Calculated properties

Task: estimate the DFT-r2SCAN result for tetragonal Ba2TaO4 in I4/mmm (ε_[001] = -1.6%, uniaxial).
Answer: electronic density of states near the Fermi level (within about 0.2 eV) 0.289 states/eV per atom, E(ε) − E(0) 2.457 meV/atom and uniaxial stress (+ tensile, − compressive) -3.167 GPa

Task: estimate the SOGGA result for monoclinic Tl2PbSe3 in C2/m (remark: doubtful: it includes the strain energy of another functional's geometry).
Answer: formation energy -0.31 eV/atom

Task: estimate the DFT-r2SCAN result for monoclinic Li2CrBr4 in C2/m (-0.8% (010) biaxial strain).
Answer: directionally averaged hole effective mass (harmonic mean) 3.037 m0, maximum spin magnetic moment on a single atom 3.782 Bohr magnetons, E(ε) − E(0) 0.413 meV/atom and mean biaxial stress (tension positive) -0.333 GPa

Task: estimate the MACE-MPA-0 (machine-learned potential) result for tetragonal Ba4Zr3Te10 in I4/mmm.
Answer: volume 37.0 Å3/atom

Q: What does DFT (LDA) give for hexagonal V2CO in P63/mmc?
A: The calculated Eg is 0.00 eV.

Task: estimate the DFT-r2SCAN result for orthorhombic Ca2SnO4 in Pbam (+3% (010) biaxial strain).
Answer: volume 13.5 Å3/atom
In experiments on unstrained Ca2SnO4 (Pbam), the volume is 13.02 Å³/atom (diffraction).

Task: estimate the r2SCAN+D3(BJ) result for triclinic GeSeTe in P1.
Answer: calculated Eg 0.33 eV

Q: What does DFT-PBEsol give for tetragonal CoMn3 in P4/nmm (remark: doubtful)?
A: The electronic density of states near the Fermi level (within about 0.2 eV) is 1.366 states/eV per atom, the spin polarisation near the Fermi level is -13.95 %, the maximum spin magnetic moment on a single atom is 0.706 Bohr magnetons, the magnetocrystalline anisotropy energy (MAE, easy axis positive) is 0.022 meV/atom, the magnetocrystalline anisotropy energy per unit volume (positive values favor an easy axis) is 0.338 MJ/m³ and the μ_orb of the most magnetic element is 0.007 Bohr magnetons.

Task: estimate the MACE-MPA-0 (machine-learned potential) result for tetragonal La5SbBi4 in I4/m.
Answer: incompressibility 49 GPa

Q: What does rev-vdW-DF2 give for monoclinic WInOBr4 in C2/m?
A: The electronic density of states near the Fermi level (within about 0.2 eV) is 0.828 states/eV per atom.

Task: estimate the DFT-PBEsol result for orthorhombic ordered AlP0.25As0.75 in Amm2 (remark: doubtful).
Answer: static εr 11.3

Q: What does PET-MAD-S 1.6 (machine-learned potential) give for tetragonal Tl2VSCl5 in I4mm?
A: The formation energy is -1.20 eV/atom.